First-principles data

Task: estimate the HISS result for tetragonal FeCuSb in P4/nmm.
Answer: electronic density of states near the Fermi level (within about 0.2 eV) 0.206 states/eV per atom, degree of spin polarisation around EF 21.69 % and largest single-site spin moment (m_max) 3.077 μB
In experiments on FeCuSb (P4/nmm), the ordered moment is 1.5 μB (for Fe, neutron powder diffraction).

Q: What does AM05 give for tetragonal Au2CuAsSe4 in I-42m?
A: The electronic density of states near the Fermi level (within about 0.2 eV) is 0.511 states/eV per atom.

Task: estimate the GFN1-xTB (tight binding) result for monoclinic Ge4Si3C in Pm (remark: doubtful: it relaxed to a cell whose proportions differ from the given one's by over 8%).
Answer: electronic density of states near the Fermi level (within about 0.2 eV) 0.546 states/eV per atom

Q: What does PBEsol give for tetragonal CuAgMg4 in I422?
A: The electronic density of states near the Fermi level (within about 0.2 eV) is 0.347 states/eV per atom, the direction-averaged ωp is 7.126 eV, the bare in-plane plasma frequency ωp,ab is 7.376 eV, the Drude plasma frequency for light polarized along c is 6.599 eV, the product of resistivity and electron mean free path, averaged over directions is 10.69 10⁻¹⁶ Ω m² and the basal-plane ρλ is 10.11 10⁻¹⁶ Ω m².

Q: What does SCAN give for tetragonal Rh2CaBaGe2 in P4mm?
A: The electronic density of states near the Fermi level (within about 0.2 eV) is 0.497 states/eV per atom.

Q: What does LAK give for tetragonal AgBaC2 in P4/mmm?
A: The electronic density of states near the Fermi level (within about 0.2 eV) is 1.007 states/eV per atom.

Task: estimate the GAM result for tetragonal PdCaSi in P4/nmm.
Answer: electronic density of states near the Fermi level (within about 0.2 eV) 0.611 states/eV per atom

Q: What does BEEF-vdW give for tetragonal Cu2MgCa3 in P4/mmm?
A: The electronic density of states near the Fermi level (within about 0.2 eV) is 0.861 states/eV per atom, the Voigt–Reuss–Hill shear modulus is 13.72 GPa, the VRH Young's modulus is 35.48 GPa, the elastic stiffness constant C11 is 49.81 GPa, the elastic stiffness constant C12 is 14.76 GPa and the elastic stiffness constant C13 is 23.07 GPa.

Q: What does LDA give for Nb2Ta in C2/m (+1.5% uniaxial strain along [100], other dimensions held)?
A: The electronic density of states near the Fermi level (within about 0.2 eV) is 1.409 states/eV per atom, the average Fermi velocity is 4.757 10⁵ m/s, the energy relative to the unstrained structure is 2.572 meV per atom and the axial stress under uniaxial loading (tensile positive) is 3.811 GPa.

Task: estimate the vdW-DF-cx result for tetragonal AgLa5 in P4/mmm.
Answer: electronic density of states near the Fermi level (within about 0.2 eV) 1.349 states/eV per atom

Task: estimate the PBEsol result for Hf2Cr3Mn in R-3m (+3.6% uniaxial strain along [11-20], other dimensions held).
Answer: electronic density of states near the Fermi level (within about 0.2 eV) 0.703 states/eV per atom, energy relative to the unstrained structure 17.05 meV per atom and axial stress under uniaxial loading (tensile positive) 10.41 GPa

Q: What does r2SCAN give for orthorhombic SnAu2Ba2SbGe4 in Amm2?
A: The electronic density of states near the Fermi level (within about 0.2 eV) is 0.288 states/eV per atom.